* tetragonal Au4RbFrP2 [I-4m2, #119]: r²SCAN+rVV10 zz component of the Au electric-field-gradient tensor in its principal axis system -61.4 ×10²¹ V/m², EFG asymmetry parameter η at the Au site 0.41, magnitude of the Au quadrupole coupling constant 811 MHz, max. NQR freq. (Au) 417 MHz
* rhombohedral IrLa2Te [R3m, #160]: r²SCAN+rVV10 zz component of the Ir electric-field-gradient tensor in its principal axis system -6.57 ×10²¹ V/m², EFG asymmetry parameter η at the Ir site 0.00, magnitude of the Ir quadrupole coupling constant 130 MHz, max. NQR freq. (Ir) 64.9 MHz
* orthorhombic VBiCa2O6 [Cmc2_1, #36], Ca-on-Bi antisite, at the chemical potential limit most favorable to the defect: r²SCAN with HSE06 band edges defect formation energy ΔHD,q (q = 0, EF = EV) 0.85 eV
* half-Heusler SnAuEr [F-43m, #216]: GW (G₀W₀@HSE06) (remark: 4f levels left out) calculated energy gap 0.16 eV
* monoclinic Pt2Ni3Fe2 [C2/m, #12]: DFT-r2SCAN zz component of the Pt electric-field-gradient tensor in its principal axis system 2.38 ×10²¹ V/m², EFG asymmetry parameter η at the Pt site 0.79
* rhombohedral VTi2MgO6 [R3, #146]: r²SCAN+U Mg RMS displacement per axis at 0 K 0.049 Å, Ti RMS displacement per axis at 0 K 0.038 Å, V RMS displacement per axis at 0 K 0.038 Å, O RMS displacement per axis at 0 K 0.053 Å
* monoclinic Sb3O4F [P2_1/c, #14], hole-type charge carriers: HSE06 + spin-orbit coupling absolute Seebeck coefficient S(T = 300 K) at doping level N = 1e+18 cm⁻³ 554 μV/K, absolute Seebeck coefficient S(T = 300 K) at doping level N = 1e+19 cm⁻³ 357 μV/K, absolute Seebeck coefficient S(T = 300 K) at doping level N = 1e+20 cm⁻³ 172 μV/K, absolute Seebeck coefficient S(T = 300 K) at doping level N = 1e+21 cm⁻³ 35 μV/K
* Ba2ZnAs2(010) with a lead fluoride (111) overlayer: r²SCAN+rVV10 with HSE06 band edges (remark: this method missed its lab check) band offset CBM(film) − CBM(substrate) 0.74 eV
* PbFCl-type neodymium oxychloride, Fe at the Nd position: r²SCAN with HSE06 band edges classical hole capture barrier from the configuration coordinate diagram (initial charge -1) 0.82 eV
* Y5InGa2 [I4/mcm]: DFT-r2SCAN interstitial electron count per f.u. 0.05
* cubic GaPdCoSc [F-43m, #216]: r²SCAN + spin-orbit coupling magnetocrystalline anisotropy constant -0.55 MJ/m³
* orthorhombic PtSrSi2 [Cmcm, #63]: DFT-r2SCAN zz component of the Pt electric-field-gradient tensor in its principal axis system -8.96 ×10²¹ V/m², EFG asymmetry parameter η at the Pt site 0.76
* tetragonal Ca2SrPN [P4/mmm, #123]: HSE06 + spin-orbit coupling thermopower S (undoped, T = 600 K) -215 μV/K, thermopower S (undoped, T = 900 K) -170 μV/K
* monoclinic VDyO3 [P2_1/c, #14]: r²SCAN+U (remark: 4f levels left out) E_above_hull 0.0 meV per atom, density ρ 7.76 g/cm3, net magnetic moment excluding 4f moments 0.00 μB per formula unit
* tetragonal Ir3FeCa2Si4 [P-4m2, #115]: r²SCAN + spin-orbit coupling magnetocrystalline anisotropy constant 0.54 MJ/m³, magnetic anisotropy energy (MAE) 0.55 meV per magnetic atom
* monoclinic TaPb2K3S6 [C2/m, #12]: r²SCAN+rVV10 shifted to the HSE06 gap α_direct at λ = 589 nm 32 per μm
* hafnium trisulfide/Bi2Te2S bilayer: HSE06 with a spin-orbit shift calculated bandgap of the bottom layer 0.576 eV, calculated bandgap of the top layer 1.937 eV
* tetragonal GaCa2Ba [P4/mmm, #123]: DFT-r2SCAN zz component of the Ga electric-field-gradient tensor in its principal axis system -2.87 ×10²¹ V/m², magnitude of the Ga quadrupole coupling constant 11.8 MHz, max. NQR freq. (Ga) 5.92 MHz
* Cd3Te2Se [Cc]: r²SCAN+rVV10 Cd RMS displacement per axis at 298 K 0.154 Å, Te RMS displacement per axis at 298 K 0.134 Å, Se RMS displacement per axis at 298 K 0.131 Å
* orthorhombic Ga4IrSr [Pmma, #51], 193Ir Mössbauer effect: DFT-r2SCAN electric quadrupole splitting at the iridium nucleus -0.27 mm/s
* tetragonal PdIrY2 [P4/mmm, #123]: DFT-r2SCAN zz component of the Ir electric-field-gradient tensor in its principal axis system -4.00 ×10²¹ V/m², EFG asymmetry parameter η at the Ir site 0.00, magnitude of the Ir quadrupole coupling constant 78.9 MHz, max. NQR freq. (Ir) 39.4 MHz
* rhombohedral barium orthovanadate [R-3m, #166], with r2SCAN cell and atomic positions: G₀W₀@r²SCAN calculated energy gap 5.93 eV; vs measured: optical gap = 3.57 eV (powder, diffuse reflectance edge)
* monoclinic barium pentatitanate [P2_1/c, #14], neutral Ti vacancy, 4e site (0.29, 0.66, 0.05), under Ti-rich conditions: DFT-r2SCAN energy of formation 12.33 eV
* Y5Ta2C7 [Cmmm]: DFT-r2SCAN C–C nearest-neighbor distance 1.35 Å, Ta–C nearest-neighbor distance 2.14 Å, Y–C nearest-neighbor distance 2.45 Å
* trigonal ScAgSe2 [P-3m1, #164], Zr at the Sc position: DD-RSH-CAM (remark: further charges may be stable) (+/0) donor level above the valence band 1.45 eV, (+/0) donor level below the conduction band 0.27 eV
* tetragonal Ir5CoV4 [P4/mmm, #123]: r²SCAN + spin-orbit coupling orbital contribution to the Co magnetic moment with spins oriented along the c axis 0.070 μ_B
* Sc5Si3–F-terminated diamond(111) interface: r²SCAN with HSE06 band edges (remark: this method failed its lab check) Ec − EF at the interface 0.52 eV
* orthorhombic NbCa3N3 [Cmcm, #63]: r²SCAN shifted to the HSE06 gap α_direct at λ = 589 nm 22 per μm
* AlGa3N4(010) [wurtzite (11-20)]/Cu3VS4(100) stack: r²SCAN+rVV10 work of separation (WoS) 0.99 J m-2, interface dipole 0.18 eV
* SrRh6As4 [P-6m2]: DFT-r2SCAN energy of the lowest-lying plasmon 18.60 eV, width of the hyperbolic region 0.00 eV
* rhombohedral PtBa3LiO6 [R-3c, #167]: DFT-r2SCAN spin-wave stiffness constant D 342 meV Å², exchange constant A 0.80 pJ/m
* orthorhombic In5S5Br [Pmn2_1, #31], hole-type charge carriers: r²SCAN + spin-orbit coupling absolute Seebeck coefficient S(T = 300 K) at doping level N = 1e+21 cm⁻³ 20 μV/K